crystal	space group	functional	calculated band gap [eV]	measured
Ba2ScTaO6	Pmm2	SCAN	1.5	Ba2ScTaO6 (Fm-3m): band gap 4.66 eV (powder, diffuse reflectance)